Computed values

In4PAs2Sb (Cmmm)
functional: PBEsol
average DOS within approximately ±0.4 eV of the Fermi level: 0.476 states/eV per atom

MoN (P6₃/mmc, hexagonal), neutral interstitial O atom (Oᵢ), supercell of 32 atoms, under nitrogen-rich conditions
functional: PBE
remark: doubtful: it includes the strain energy of another functional's geometry
formation enthalpy: 4.15 eV

CdZnSe2 (R3m), (11-20) surface, 12.6 Å film
functional: HSE06@PBE
electron affinity (EA): 4.19 eV

YTaGa2As2 (F222)
functional: PBEsol
lattice parameter a: 5.216 Å
length of lattice vector b: 8.944 Å
lattice parameter c: 9.170 Å
mass density: 8.681 g/cm³
mean nearest-neighbor separation: 2.727 Å
average distance d_avg from Y to the 10 nearest atoms: 2.900 Å

Ge2SiN4 (Pm)
functional: PET-OMAD-S (machine-learned potential)
formation energy per atom: -0.54 eV/atom

Pd₃Li (Pm3̄m, cubic), In-for-Li substitution (In_Li), 1-in-8 replacement
functional: PBE
average DOS within approximately ±0.4 eV of the Fermi level: 0.845 states/eV per atom

cubic Ba₂YTaO₆, (110) face, 11.9-Å-thick slab
functional: r²SCAN
mean nearest-neighbor separation: 2.156 Å
geometric slab thickness excluding atomic radii: 11.34 Å
minimum distance between any two atoms: 1.855 Å

Ag₆SbAsO₈ (P23, cubic)
functional: PBEsol
calculated energy gap: 0.00 eV

ZnCd₃Se₂STe (Pm, monoclinic)
functional: Stillinger-Weber (force field)
B_0: 57 GPa

ullmannite-type PdSbTe, (001) face, 10.0-Å-thick slab
functional: PET-OMat-S (machine-learned potential)
surface energy: 0.37 J m⁻²

kyanite (Al₂SiO₅) (P1̄, triclinic), neutral O vacancy (V_O) (site 9 of 10), 32-atom cell, chemical potentials of the pure elements
functional: PBE+D3
remark: doubtful: it includes the strain energy of another functional's geometry
formation enthalpy: 6.13 eV

Mg₂Hg (Pnma, orthorhombic), (100) face, 6.1-Å-thick slab
functional: PBEsol
work function φ: 3.58 eV

Al₄AsP₃ (P4̄3m, cubic)
functional: MACE-MPA-0 (machine-learned potential)
formation energy per atom: -0.59 eV/atom

Li₃PS₂Se₂ (P4̄2₁m, tetragonal), (100) face, 15.4-Å-thick slab
functional: LDA
remark: doubtful: it includes the strain energy of another functional's geometry
surface energy: 0.37 J m⁻²

tetragonal HfO₂
functional: PBE
V/N: 11.3 Å³ per atom
measured: HfO2 (P21/c): volume 11.53 Å³/atom (diffraction)

HfSnO₄ (I4₁/amd, tetragonal), (101) face, 9.7-Å-thick slab
functional: r²SCAN
surface energy: 1.16 J m⁻²